{"formula": "ClOTi", "sg": "No. 59", "xc": "rVV10", "atomic volume [A^3/atom]": 16.4, "observed": "volume = 17.06 Å³/atom (diffraction)"}
{"formula": "Sn2SSe3", "sg": "Pm", "case": "sheet, 1 layer", "xc": "HSE06@PBE", "remark": "doubtful", "electron affinity (EA) [eV]": 5.16}
{"formula": "GeTe", "case": "sheet", "xc": "PW91", "electron affinity (EA) [eV]": 3.43}
{"formula": "C3HfTa2", "sg": "No. 164", "xc": "PBEsol", "remark": "without LO-TO splitting", "highest Γ-point phonon frequency [cm^-1]": 665}
{"formula": "AlAs2Ga2Sb", "sg": "No. 44", "case": "(010) surface plane, slab thickness = 6.2 Å", "xc": "SevenNet-0 (machine-learned potential)", "specific surface energy [J/m^2]": 0.48}
{"formula": "HfZrO4", "sg": "Pmmn", "case": "(010) surface, 3.6 Å film", "xc": "HSE06@PBE", "computed smallest direct gap [eV]": 5.597}
{"formula": "In4MgO8Zn", "sg": "No. 216", "xc": "rSCAN", "remark": "doubtful: it includes the strain energy of another functional's geometry", "ΔEf [eV per atom]": -1.95}
{"formula": "NbO4W", "case": "(100) film, t_film ≈ 11 Å, surface ∥ parent {110}_tet", "xc": "PBE", "workfunction [eV]": 4.52}
{"formula": "HfRu", "case": "(110) film, about 9 Å thick", "xc": "PBE", "workfunction [eV]": 4.39}
{"formula": "O2Ti", "sg": "No. 227", "case": "neutral Ti vacancy (V_Ti), 24-atom simulation cell", "xc": "PBE", "mean outward NN displacement Δr around the defect [Å]": -0.008, "maximum change in position of a host atom [Å]": 0.025}
{"formula": "AsOYZn", "sg": "No. 129", "case": "(100) surface plane, slab thickness = 4.0 Å", "xc": "PBE", "specific surface energy [J/m^2]": 0.67}
{"formula": "TeZn", "sg": "No. 181", "case": "(10-10) surface plane, slab thickness = 6.2 Å", "xc": "PBEsol", "specific surface energy [J/m^2]": 0.32, "observed": "TeZn (F-43m): surface energy = 0.56 J/m² ((110) face, fracture energy, fracture experiments)"}
{"formula": "HgLi4Na2Pb", "sg": "No. 123", "xc": "RPBE", "N(E) within ~0.4 eV of EF [states/eV per atom]": 0.385}
{"formula": "hexagonal MnTe", "xc": "HSE06", "remark": "not the ground state", "largest local spin magnetic moment μ_spin [μB]": 4.436, "observed": "ordered moment = 4.8 μB (hexagonal NiAs type, for Mn, neutron diffraction)"}
{"formula": "GeSiO4", "sg": "P-421m", "xc": "LDA", "computed band gap [eV]": 2.50}
{"formula": "NbS5SeW2", "sg": "No. 8", "case": "sheet, 1-layer", "xc": "PBE+D3(BJ)", "N(E) within ~0.2 eV of EF [states/eV per atom]": 0.414}